Simulation summary

YGaAl2N4 [P3m1, #156], on the lattice of InGaAl2N4; revPBE; directionally averaged hole effective mass (harmonic mean) 0.814 m0
NbN [P63mc]; DFT-r2SCAN; cell volume per atom 13.1 Å^3/atom [experiment: NbN (Fm-3m): volume 10.57 Å³/atom (diffraction)]
Al13Os4 [C2/m, #12], +1.5% uniaxial strain along [100]; DFT-PBE; d_max from Al to its first coordination shell 3.354 Å; average transverse strain -0.348 %
CaCH2O3Cl [C2/m, #12], -2% biaxial strain in the (001) plane; DFT-r2SCAN; d_max from C to its first coordination shell 1.258 Å; relative change in the (001) interplanar spacing 1.781 %
Sn2PbSi5 [P-42m, #111]; SevenNet-0 (machine-learned potential); bulk modulus B 57 GPa
Mn6Ga2CN [P4/mmm, #123], -0.75% uniaxial strain along [001]; rSCAN; DOS within ~0.2 eV of EF 0.556 states/eV per atom; spin polarisation of the electronic states near the Fermi level -40.82 %; largest local spin magnetic moment μ_spin 3.020 μB
SrPbHfTiO6 [Pmm2, #25], -3.6% uniaxial strain along [100], other dimensions held; B3LYP; calculated band-gap energy 3.97 eV
SnZnSSe [P-6m2, #187]; rev-vdW-DF2; directionally averaged hole effective mass (harmonic mean) 0.873 m0
RbCdScN2 [P-4m2]; DFT-PBE; formation energy per atom -0.34 eV per atom
Sn2WSiO8 [R3m, #160], at 0.5 GPa; DFT-PBEsol; average electron effective mass 0.67 m0
Ge7C [P-43m, #215], +3% biaxial strain in the (001) plane, other dimensions held; AM05; calculated band-gap energy 0.00 eV
Mg2TiSiO6 [R3, #146], -2% uniaxial strain along [1-100]; DFT-PBE; c-axis lattice parameter 13.76 Å; density 3.793 g/cm^3; average nearest-neighbor distance ⟨dNN⟩ 1.862 Å; shortest Mg–X distance (X in the first shell) 2.024 Å; d_max from Mg to its first coordination shell 2.208 Å; average transverse strain 0.572 %
AuAgPdSn [P3m1, #156]; SevenNet-l3i5 (machine-learned potential); cell volume per atom 21.6 Å^3/atom
Sc2ZrN2S2 [P-6m2, #187]; DFT-HSE06; calculated band-gap energy 1.57 eV
FePtNi2 [P-6m2, #187], -1.2% uniaxial strain along [1-100]; MACE-MPA-0 (machine-learned potential); strain energy Es 1.010 meV per atom; uniaxial normal stress (compression negative) -2.180 GPa
FePtNi [P3m1, #156]; optB86b-vdW; cell volume per atom 12.9 Å^3/atom